Simulation summary

CdZnSSe (Pmn21) | r²SCAN+D3(BJ)-ATM | mean electronic relative permittivity 5.874 | long-wavelength refractive index (mean over directions) 2.424
Ba₃CaS₄ (P4/mmm, no. 123) | r²SCAN+D3(BJ) | mean electronic relative permittivity 4.435 | long-wavelength refractive index (mean over directions) 2.106 | birefringence (extraordinary less ordinary index) 0.002
tantalum(V) nitride (Ta₃N₅) (Cmcm, no. 63) | DFT-PBEsol | mean electronic relative permittivity 10.85 | long-wavelength refractive index (mean over directions) 3.294
germanium nitride (Ge₃N₄) (I4̄3d, no. 220) | DFT-PBEsol | mean electronic relative permittivity 5.819 | long-wavelength refractive index (mean over directions) 2.412 | birefringence (extraordinary less ordinary index) 0.000; vs experimental value: Ge3N4 (Fd-3m): refractive index = 2.4 (Brillouin scattering combined with laser ultrasonics)
Na₂AgAsS₄ (I4̄, no. 82) | DFT-PBEsol (remark: doubtful) | mean electronic relative permittivity 6.001 | long-wavelength refractive index (mean over directions) 2.450
In2S3 (R-3c) | DFT-PBEsol (remark: doubtful) | mean electronic relative permittivity 9.479 | long-wavelength refractive index (mean over directions) 3.079; vs experimental value: In2S3 (I41/amd): electronic permittivity = 6.5; In2S3 (γ, P-3m1): refractive index = 3.06 (300 K, As-doped)
YCuSe₂ (C2/m, no. 12) | DFT (r2SCAN) | mean electronic relative permittivity 8.200 | long-wavelength refractive index (mean over directions) 2.864
Cs2ThBr5I (I4mm) | DFT (r2SCAN) | mean electronic relative permittivity 3.019 | long-wavelength refractive index (mean over directions) 1.737 | birefringence (extraordinary less ordinary index) 0.022
MgZn₂O₃ (Cc, no. 9) | DFT-PBEsol | mean electronic relative permittivity 4.191 | long-wavelength refractive index (mean over directions) 2.047
Mg₂In₃GaO₈ (R3̄m, no. 166) | DFT (LDA) | mean electronic relative permittivity 3.925 | long-wavelength refractive index (mean over directions) 1.981 | birefringence (extraordinary less ordinary index) 0.004
CsRbK₂Au₂P₂ (Pm, no. 6) | DFT-PBEsol (remark: doubtful) | mean electronic relative permittivity 7.137 | long-wavelength refractive index (mean over directions) 2.671
IrSbP (P21/c), -1.5% biaxial strain in the (001) plane | DFT-PBEsol (remark: doubtful) | mean electronic relative permittivity 18.78 | long-wavelength refractive index (mean over directions) 4.334
CsRb₅OTe₂ (Cm, no. 8) | r²SCAN+D3(BJ)-ATM | mean electronic relative permittivity 3.792 | long-wavelength refractive index (mean over directions) 1.947
Mg2CdZn2Se5 (R3m) | DFT-PBEsol (remark: doubtful) | mean electronic relative permittivity 6.372 | long-wavelength refractive index (mean over directions) 2.524
BaSrCdAs2 (Cmc21) | DFT (r2SCAN) (remark: doubtful) | mean electronic relative permittivity 9.139 | long-wavelength refractive index (mean over directions) 3.023
In₃GaGe₄O₁₄ (R3̄m, no. 166) | r²SCAN+D3(BJ) | mean electronic relative permittivity 4.295 | long-wavelength refractive index (mean over directions) 2.072